First-principles data

orthorhombic GeSi3 (space group Pmn21) (-1.5% biaxial strain in the (001) plane) was studied in MACE-MPA-0 (machine-learned potential), where its strain energy Es equals 3.673 meV per atom and its average in-plane normal stress (+ tensile, − compressive) equals -1.875 GPa.
rhombohedral Ga5N2P2As (space group R3m) (-2% uniaxial strain along [0001]) was studied in GGA-PBE, where its mean strain normal to the load axis equals 0.464 %.
InGa2AlP4 (space group Pm) (+1% uniaxial strain along [001]) was studied in MACE-MPA-0 (machine-learned potential), where its atomic volume equals 22.4 Å³ per atom.
hexagonal indium(II) selenide (InSe) (space group P63/mmc) was studied in r²SCAN, where its atomic volume equals 25.4 Å³ per atom.
rock-salt tungsten mononitride was studied in r²SCAN, where its density of states N(E) averaged over approximately EF ± 0.2 eV equals 0.654 states/eV per atom.
Within r2SCAN+D3(BJ)-ATM, orthorhombic indium oxide bromide (InOBr) (space group Fddd) is found to have an E_form of -1.14 eV/atom.
tetragonal YRh2Si2 (yttrium rhodium silicide) (space group I4/mmm) (at 6 GPa) was studied in MACE-MPA-0 (machine-learned potential), where its lowest Γ-point phonon frequency excluding acoustic modes (imaginary reported as negative) equals 139.3 cm⁻¹.
Within r²SCAN, hexagonal BaAgBi intermetallic (space group P63/mmc) (remark: without LO-TO splitting) is found to have an ω_max(Γ) of 122 cm⁻¹.
Within GGA-PBE, rhombohedral NaBiHf2O6 (sodium bismuth hafnium oxide) (space group R3) (at 4 GPa) (remark: doubtful) is found to have a harmonic mean of the directional hole effective masses of 2.196 m_e.
monoclinic W2Mo2S3Se5 (space group Cm) was studied in r2SCAN+D3(BJ), where its atomic volume equals 19.5 Å³ per atom.
Within GGA-PBEsol, tetragonal SrCaAl2O6 (strontium calcium aluminum oxide) (space group P4/mmm) (+1.5% uniaxial strain along [001], other dimensions held) is found to have a density of states N(E) averaged over approximately EF ± 0.2 eV of 0.640 states/eV per atom.
δ′-niobium(III) nitride was studied in LDA (remark: doubtful), where its Fermi velocity averaged over the Fermi surface equals 4.121 10⁵ m/s.
Within r2SCAN+rVV10, Sn2BiTaO6 (space group Pmm2) is found to have an average electron effective mass of 0.66 m_e.
orthorhombic Fe2SeS (space group Pmc21) was studied in LDA, where its atomic volume equals 12.5 Å³ per atom.
MoNBr (space group Cmmm) (at 6 GPa) was studied in HSE03, where its calculated band gap equals 0.00 eV.
Within GGA-PBE, davemaoite (monocalcium silicate) (space group Pm-3m) is found to have an atomic volume of 9.4 Å³ per atom. Measurements on CaSiO3 (P-1) find a volume of 13.23 Å³/atom (diffraction).
triclinic Re3S4Cl (space group P-1) (+3% biaxial strain in the (001) plane, other dimensions held) was studied in PBE0@PBE, where its calculated band gap equals 2.81 eV.
Within GGA-PBEsol, cubic Sr4Te3Se (space group Pm-3m) is found to have a ν_VRH of 0.244, a longitudinal wave velocity of the polycrystalline aggregate of 3.749 km s⁻¹, a speed of sound (shear waves, polycrystal) of 2.183 km s⁻¹ and a ΘD (elastic) of 221.0 K.
NiAs-type chromium(II) telluride was studied in GGA-PBEsol, where its lowest Γ-point phonon frequency excluding acoustic modes (imaginary reported as negative) equals 126.6 cm⁻¹.
Within GGA-PBEsol, alpha-gallium mononitride (+1% biaxial strain in the (0001) plane) (remark: without LO-TO splitting) is found to have an ω_max(Γ) of 669 cm⁻¹. In the lab, unstrained GaN (P63mc) shows a highest zone-centre phonon of 692 cm⁻¹ (300 K, inelastic x-ray scattering).
Within r²SCAN, Ir3Pb2Se2 (space group R-3m) is found to have a bulk modulus B0 of 94 GPa.
trigonal Ga2TeSe (space group P3m1) was studied in MACE-MPA-0+D3(BJ) (machine-learned potential), where its arithmetic mean of the Voigt and Reuss shear moduli equals 18.57 GPa, its polycrystalline Young's modulus (Hill) equals 46.28 GPa, its elastic tensor component C11 equals 70.76 GPa, its elastic tensor component C12 equals 21.83 GPa, its elastic tensor component C13 equals 14.43 GPa and its elastic tensor component C33 equals 41.85 GPa.
Within HSE, tetragonal CsMnBi intermetallic (space group P4/nmm) is found to have a calculated band gap of 1.12 eV.
Within GGA-PBEsol, Sn2GeTe3 (space group P-3m1) (+2% biaxial strain in the (11-20) plane) is found to have an atomic volume of 30.0 Å³ per atom.
RuNiAg (space group Fmm2) was studied in GGA-PBE, where its atomic volume equals 14.5 Å³ per atom.
FeTaS4 (space group Cmmm) (-0.5% biaxial strain in the (001) plane) was studied in GGA-PBE, where its net spin moment equals 0.00 μB per atom.
Within GGA-PBEsol, monoclinic PbZn2SeTe2 (space group Cm) is found to have a calculated smallest direct gap of 0.853 eV.
beta-GaAlO3 (space group C2/m) (-1.2% biaxial strain in the (010) plane) was studied in HSE06@PBE, where its calculated band gap equals 4.92 eV. Experiment gives GaAlO3 (alloy, R-3c) a band gap of 6.45 eV (film, XPS energy-loss onset).
hexagonal Hf9Re3FeSb (hafnium rhenium iron antimonide) (space group P63/mmc) was studied in GGA-PBE, where its a-axis length equals 8.696 Å and its lattice parameter c equals 8.622 Å.
rhombohedral Sn5C4Ge (space group R3m) (+1.5% biaxial strain in the (0001) plane, other dimensions held) was studied in rev-vdW-DF2, where its density of states N(E) averaged over approximately EF ± 0.2 eV equals 0.197 states/eV per atom, its strain energy Es equals 3.933 meV per atom and its average in-plane normal stress (+ tensile, − compressive) equals 2.392 GPa.
ReMn5Pt2 (space group P4/mmm) was studied in GGA-PBEsol, where its calculated band gap equals 0.00 eV.
orthorhombic Fe3Co5 intermetallic (space group Pmm2) (-0.75% uniaxial strain along [001]) was studied in GGA-PBE, where its calculated band gap equals 0.00 eV.